Computed values

L12 Ni3Fe (Pm-3m) | DFT-PBE | cell volume per atom 11.1 Å3/atom [measured: volume = 11.14 Å³/atom (diffraction)]
NaBiS2 (C2/m, #12) | PET-OMAD-S (machine-learned potential) | ΔE relative to the Fdd2 configuration -20.11 meV/atom